{"formula": "BaMoF7", "sg": "P21/c", "xc": "r2SCAN+U", "remark": "the magnetic order is undecided", "site magnetic moment (max.) [μ_B]": 0.52, "saturation magnetization [T]": 0.08, "energy by which FM order is favored over the best competing order [meV per magnetic atom]": 0.0}
{"formula": "Mo₂La₂O₇", "sg": "Pnnm, no. 58", "xc": "r2SCAN+U", "site magnetic moment (max.) [μ_B]": 0.85, "saturation magnetization [T]": 0.00, "energy by which FM order is favored over the best competing order [meV per magnetic atom]": -181}
{"formula": "Ti3Zn2N", "sg": "P4132", "xc": "r2SCAN", "site magnetic moment (max.) [μ_B]": 0.46, "saturation magnetization [T]": 0.33, "abs((N_↑ − N_↓)/(N_↑ + N_↓)) at E_F [%]": 45, "energy by which FM order is favored over the best competing order [meV per magnetic atom]": 9}
{"formula": "Ga₂FeSe₄", "sg": "P4̄2m, no. 111", "xc": "r2SCAN", "site magnetic moment (max.) [μ_B]": 3.31, "saturation magnetization [T]": 0.00, "energy by which FM order is favored over the best competing order [meV per magnetic atom]": -24}
{"formula": "HoMn2Al2C", "sg": "P4/mmm", "xc": "r2SCAN", "remark": "4f moments left out", "site magnetic moment (max.) [μ_B]": 1.45, "saturation magnetization [T]": 0.00, "abs((N_↑ − N_↓)/(N_↑ + N_↓)) at E_F [%]": 0.00, "energy by which FM order is favored over the best competing order [meV per magnetic atom]": -12}
{"formula": "Ni₃ScSi₂", "sg": "C2/m, no. 12", "xc": "r2SCAN", "remark": "the magnetic order is undecided", "site magnetic moment (max.) [μ_B]": 0.17, "saturation magnetization [T]": 0.03, "abs((N_↑ − N_↓)/(N_↑ + N_↓)) at E_F [%]": 5, "energy by which FM order is favored over the best competing order [meV per magnetic atom]": 3}
{"formula": "Ni5(SeO3)4Br2", "sg": "P-1", "xc": "r2SCAN+U", "site magnetic moment (max.) [μ_B]": 1.69, "saturation magnetization [T]": 0.00, "energy by which FM order is favored over the best competing order [meV per magnetic atom]": -9}
{"formula": "VMnRbO₄", "sg": "P6₃, no. 173", "xc": "r2SCAN+rVV10", "site magnetic moment (max.) [μ_B]": 3.83, "saturation magnetization [T]": 0.00, "energy by which FM order is favored over the best competing order [meV per magnetic atom]": -22}
{"formula": "RhFe₃Ti₄", "sg": "P4/mmm, no. 123", "xc": "r2SCAN", "site magnetic moment (max.) [μ_B]": 1.48, "saturation magnetization [T]": 0.11, "abs((N_↑ − N_↓)/(N_↑ + N_↓)) at E_F [%]": 46}
{"formula": "MnNaSi₂O₆ clinopyroxene", "xc": "r2SCAN+U", "site magnetic moment (max.) [μ_B]": 3.34, "saturation magnetization [T]": 0.44, "energy by which FM order is favored over the best competing order [meV per magnetic atom]": 2}
{"formula": "NbMnF₆", "sg": "Fm3̄m, no. 225", "xc": "r2SCAN+U", "site magnetic moment (max.) [μ_B]": 4.24, "saturation magnetization [T]": 0.00, "energy by which FM order is favored over the best competing order [meV per magnetic atom]": -10}
{"formula": "C15 Ir₂Sr", "xc": "r2SCAN", "site magnetic moment (max.) [μ_B]": 0.26, "saturation magnetization [T]": 0.10, "abs((N_↑ − N_↓)/(N_↑ + N_↓)) at E_F [%]": 4, "energy by which FM order is favored over the best competing order [meV per magnetic atom]": 6}
{"formula": "tetragonal spinel cupric chromite", "xc": "r2SCAN+U+rVV10", "remark": "the magnetic order is undecided", "site magnetic moment (max.) [μ_B]": 2.41, "saturation magnetization [T]": 0.82, "energy by which FM order is favored over the best competing order [meV per magnetic atom]": -91, "experiment": "ordered moment = 2.61 μB (for Cr, the total of its ferrimagnetic and antiferromagnetic components, at 2 K, by neutron diffraction, on a powder), net moment = 0.104 μB/atom (at 2 K, by SQUID magnetometry, on a powder)"}
{"formula": "alpha-copper(II) orthovanadate", "xc": "r2SCAN+rVV10", "site magnetic moment (max.) [μ_B]": 0.67, "saturation magnetization [T]": 0.00, "energy by which FM order is favored over the best competing order [meV per magnetic atom]": -10}
{"formula": "FeSr₂O₃Br", "sg": "P4/nmm, no. 129", "xc": "r2SCAN+U+rVV10", "site magnetic moment (max.) [μ_B]": 3.76, "saturation magnetization [T]": 0.00, "energy by which FM order is favored over the best competing order [meV per magnetic atom]": -186}
{"formula": "GaAuEu", "sg": "Pnma, no. 62", "xc": "r2SCAN", "site magnetic moment (max.) [μ_B]": 6.79, "saturation magnetization [T]": 0.00, "abs((N_↑ − N_↓)/(N_↑ + N_↓)) at E_F [%]": 0.00, "energy by which FM order is favored over the best competing order [meV per magnetic atom]": -14}
{"formula": "Sc₂CaO", "sg": "R3̄m, no. 166", "xc": "r2SCAN", "site magnetic moment (max.) [μ_B]": 0.18, "saturation magnetization [T]": 0.00, "abs((N_↑ − N_↓)/(N_↑ + N_↓)) at E_F [%]": 0.00, "energy by which FM order is favored over the best competing order [meV per magnetic atom]": -17}
{"formula": "MnIn4", "sg": "Im-3m", "xc": "r2SCAN", "site magnetic moment (max.) [μ_B]": 3.16, "saturation magnetization [T]": 0.00, "abs((N_↑ − N_↓)/(N_↑ + N_↓)) at E_F [%]": 0.00, "energy by which FM order is favored over the best competing order [meV per magnetic atom]": -208}
{"formula": "Co₃DyB₂", "sg": "P6/mmm, no. 191", "xc": "r2SCAN", "remark": "4f moments left out", "site magnetic moment (max.) [μ_B]": 0.60, "saturation magnetization [T]": 0.00, "abs((N_↑ − N_↓)/(N_↑ + N_↓)) at E_F [%]": 0.00, "energy by which FM order is favored over the best competing order [meV per magnetic atom]": -16, "experiment": "saturation moment per atom = 1.267 μB (5 K, SQUID magnetometry)"}
{"formula": "MnFe5", "sg": "P4/mmm", "xc": "r2SCAN", "site magnetic moment (max.) [μ_B]": 3.12, "saturation magnetization [T]": 0.00, "abs((N_↑ − N_↓)/(N_↑ + N_↓)) at E_F [%]": 0.00, "energy by which FM order is favored over the best competing order [meV per magnetic atom]": -29}
{"formula": "GdB", "sg": "R3̄m, no. 166", "xc": "r2SCAN", "site magnetic moment (max.) [μ_B]": 7.22, "saturation magnetization [T]": 2.62, "abs((N_↑ − N_↓)/(N_↑ + N_↓)) at E_F [%]": 33, "energy by which FM order is favored over the best competing order [meV per magnetic atom]": 15}
{"formula": "Ti₂MnO₅", "sg": "Cmcm, no. 63", "xc": "r2SCAN+U", "site magnetic moment (max.) [μ_B]": 4.07, "saturation magnetization [T]": 0.00, "energy by which FM order is favored over the best competing order [meV per magnetic atom]": -12.4}
{"formula": "Li₂RuO₃ (lithium ruthenate)", "sg": "C2/m, no. 12", "xc": "HSE06", "site magnetic moment (max.) [μ_B]": 1.23, "saturation magnetization [T]": 0.43}
{"formula": "Co2RhS4", "sg": "Imma", "xc": "r2SCAN", "site magnetic moment (max.) [μ_B]": 2.07, "saturation magnetization [T]": 0.00, "energy by which FM order is favored over the best competing order [meV per magnetic atom]": -107}